DFT results

| formula | symmetry | case | experimental value | functional | remark | result |
|---|---|---|---|---|---|---|
| 2H-SiC | P63mc | (10-10) surface, 16.0 Å film, hydrogen-capped | - | PBE+D4 | - | ionization potential 4.94 eV |
| hexagonal gallium phosphide (10-10) | - | d_slab = 6.7 Å | GaP (F-43m): surface energy = 2 J/m² (single crystal, (111) face, indentation bend fracture) | PBE+D3(BJ) | doubtful: it includes the strain energy of another functional's geometry | surface energy 0.90 J/m² |
| Zr3S4Se2 | - | neutral zirconium-site vacancy (VZr) (site 2 of 2) in a sheet, 27-atom simulation cell | - | PBEsol | - | work function 6.39 eV |
| Na2CsBO3 | - | (100)-oriented film, approximately 9 Å thick, with Se on the outermost O sites | - | RPBE | - | electron affinity 1.53 eV |
| ordered TaTe0.5S1.5 | - | isolated sheet | - | HSE06 | doubtful: this k-mesh is coarse for a metal | work function 5.55 eV |
| Ga2InAs3 (100) | Imm2, orthorhombic | d_slab = 8.1 Å | - | revPBE+D3(BJ) | - | calculated band gap 1.06 eV |
| α-iron (001) | - | d_slab = 7.0 Å | - | PBE | - | net magnetic moment 2.61 μB per atom |
| CuPt-ordered InAlP2 | R3m | Ge substituting for In, 1 in 7 | - | PBE | - | lattice constant a 4.018 Å; lattice constant c 19.96 Å; mean distance from the doped site to its 4 nearest neighbours 2.430 Å; change in volume per atom -1.194 % |
| delafossite CoPtO2 | - | - | - | PBEsol | - | volume 10.1 Å³ per atom |
| CdZnSSe | P3m1 | Sb substituting for Se (next to 1 Cd and 3 Zn), 1 in 8 | Cd0.5Zn0.5S0.5Se0.5 (wurtzite, P63mc): band gap = 2.43 eV (film, 300 K, optical transmission) | HSE06+D3(BJ) | - | calculated widest gap near the Fermi level 1.418 eV; calculated gap between filled and empty levels 0.000 eV |
| ZnSrBaTeO6 | F-43m, cubic | - | - | revTPSS | - | hole mass (harmonic mean over directions) 1.085 m_e |
| MoW2Fe3Ge2 | Pmmm | - | - | rSCAN | - | net magnetic moment 0.92 μB per atom |
| ordered W0.5Mo0.5 (010) | Cmmm, orthorhombic | d_slab = 8.9 Å | - | PBEsol | - | density of states within about 0.2 eV of the Fermi level 0.797 states/eV per atom |
| LaSr (11-20) | P-6m2, hexagonal | d_slab = 11.6 Å | - | optB88-vdW | - | density of states within about 0.2 eV of the Fermi level 1.781 states/eV per atom |
| NbTaAsP (010) | Pc, monoclinic | d_slab = 4.8 Å | - | PBE | - | work function 4.65 eV |
| MoSTe | Cm, monoclinic | isolated sheet, 2-layer stack | - | HSE06@PBE | - | ionization potential 5.05 eV |
| Cr2Nb2CN | P4mm, tetragonal | - | - | r2SCAN | - | formation energy -0.57 eV per atom |
| GaAl3Te2Se2 | C2, monoclinic | - | - | AM05 | - | density of states within about 0.4 eV of the Fermi level 0.102 states/eV per atom |
| ordered NiGe0.5Si0.5 (110) | Pmm2, orthorhombic | d_slab = 9.0 Å | - | MACE-MPA-0 (machine-learned potential) | - | surface energy 0.80 J/m² |
| Ca2WMoO8 | I-4 | - | - | RPBE | - | calculated band gap 3.56 eV |
| Al2NP (11-20) | P3m1, trigonal | d_slab = 5.2 Å | - | LDA | - | surface energy 0.89 J/m² |
| Hg2GeO4 | Fddd | neutral O interstitial, 28-atom cell | - | r2SCAN+rVV10 | - | calculated widest gap near the Fermi level 1.208 eV; calculated gap between filled and empty levels 1.208 eV |
| Al2Li3 | R-3m, rhombohedral | - | - | PBE+D3(BJ) | - | density of states within about 0.2 eV of the Fermi level 0.198 states/eV per atom |
| SnBi2Se2Te2 | R3m | sheet, 1 layer | - | HSE06 | doubtful | ionization potential 4.67 eV |